We ran PBEsol on zinc blende aluminum antimonide and found that its bulk modulus is 54 GPa. In experiments on AlSb (F-43m), the bulk modulus is 58 GPa (zincblende).

When GeSiC2 [P-6m2] (-1% uniaxial strain along [1-100]) is calculated with PBE+D3, the hole mass (harmonic mean over directions) is 0.552 m_e, the energy relative to the unstrained cell is 2.032 meV/atom and the uniaxial stress, positive in tension is -4.117 GPa.

We ran AM05 on wurtzite gallium nitride (pressure: 3 GPa) and found that its volume is 11.2 Å³ per atom. Experiment gives GaN (P63mc) at ambient pressure a volume of 11.52 Å³/atom (diffraction).

When galena (lead sulfide) [#225] (pressure: 3 GPa) is calculated with PBEsol (remark: doubtful; without LO-TO splitting), the highest zone-center phonon frequency is 102 cm⁻¹. In experiments on PbS (Fm-3m) at ambient pressure, the highest zone-centre phonon is 65.04 cm⁻¹ (300 K, zone-centre TO phonon).